DFT results

PBEsol gives O2PSe2Ta (space group Pm, No. 6) a volume of 19.4 Å³ per atom.

PBE gives Hf3CN2 (space group P-3m1) a volume of 12.0 Å³ per atom.

r2SCAN gives Al4CdMgS8 (space group F-43m, No. 216) a volume of 19.1 Å³ per atom.

PBE predicts that GeN4O2Si2Ti (space group P1, No. 1) has a volume of 13.5 Å³ per atom.

When CoSi2 (Fm-3m) is measured, the volume is 12.87 Å³/atom (diffraction). LDA predicts that CaF2-type cobalt disilicide has a volume of 12.3 Å³ per atom.

SevenNet-l3i5 (machine-learned potential) predicts that Al2InO6Sc (space group R3, No. 146) has a volume of 10.3 Å³ per atom.

PET-MAD-S 1.6 (machine-learned potential) predicts that Sc3Th (space group Pm-3m, No. 221) has a volume of 26.7 Å³ per atom.

PBE predicts that O4TiV (space group Cmmm, No. 65) has a volume of 10.4 Å³ per atom.

PBEsol gives C2NbTa (space group P-6m2, No. 187) a volume of 12.9 Å³ per atom.

PBEsol predicts that AsGa2Sb (space group Cm, No. 8) has a volume of 25.6 Å³ per atom.

PBEsol+U predicts that CdGa4O8Zn (space group F-43m, No. 216) has a volume of 10.9 Å³ per atom.

In the lab, WP2 (C2/m) shows a volume of 14.60 Å³/atom (diffraction). PBE predicts that alpha-tungsten diphosphide has a volume of 14.9 Å³ per atom.

PBE gives SnGeO4 (space group P-421m) a volume of 11.2 Å³ per atom.

PET-OMat-S (machine-learned potential) gives Ag2CuNiAu4Sn4 (space group C2/m) a volume of 19.8 Å³ per atom.

PBE+D3(BJ) gives Cu2Sb2Se5 (space group P-3m1, No. 164) a volume of 21.3 Å³ per atom.

PET-OMAD-S+D3(BJ) (machine-learned potential) predicts that Ga3InN4 (space group Pmc2_1, No. 26) has a volume of 12.1 Å³ per atom.

Measurements on Ti2Pd (I4/mmm) find a volume of 16.00 Å³/atom (diffraction). PBE predicts that MoSi2-type Ti2Pd (space group I4/mmm) has a volume of 16.2 Å³ per atom.

SevenNet-0 (machine-learned potential) gives Na4IrO4 (space group I4/m) a volume of 14.2 Å³ per atom.

PET-OMAD-S+D3(BJ) (machine-learned potential) gives AlB10N12Sc (space group Imm2, No. 44) a volume of 9.2 Å³ per atom.

PBEsol gives MgCdZnO3 (space group Imm2) a volume of 13.2 Å³ per atom.

GFN1-xTB (tight binding) gives SnSi3Ge4 (space group Amm2) a volume of 24.1 Å³ per atom.

MACE-MPA-0 (machine-learned potential) gives Cu6GaIn3O12Sc2 (space group P-31m, No. 162) a volume of 13.5 Å³ per atom.

PET-OMAD-S (machine-learned potential) predicts that Y2Al3In3N8 (space group Cmm2) has a volume of 13.9 Å³ per atom.

Measurements on Ge2Th3 (P4/mbm) find a volume of 26.51 Å³/atom (diffraction). PET-OMat-S (machine-learned potential) predicts that Ge2Th3 (space group P4/mbm, No. 127) has a volume of 26.7 Å³ per atom.

MACE-MPA-0 (machine-learned potential) predicts that Ge4S3Se5 (space group C2, No. 5) has a volume of 27.3 Å³ per atom.

PET-OMat-S (machine-learned potential) gives PdTi2Zn (space group P4mm, No. 99) a volume of 15.7 Å³ per atom.

PW91 predicts that ZnCdIn4Se8 (space group C2) has a volume of 28.9 Å³ per atom.

PET-MAD-S 1.6+D3(BJ) (machine-learned potential) predicts that Al3As10Ga2In5 (space group Pm, No. 6) has a volume of 25.2 Å³ per atom.

PBE gives GePt2Si (space group Pmc2_1, No. 26) a volume of 16.2 Å³ per atom.

LDA predicts that NiPtSi2 (space group Pmn2_1, No. 31) has a volume of 13.3 Å³ per atom.

SevenNet-0 (machine-learned potential) predicts that Fe2PtNi9 (space group P-3m1) has a volume of 11.3 Å³ per atom.

PBEsol gives FeCoP (space group P-62m) a volume of 10.5 Å³ per atom.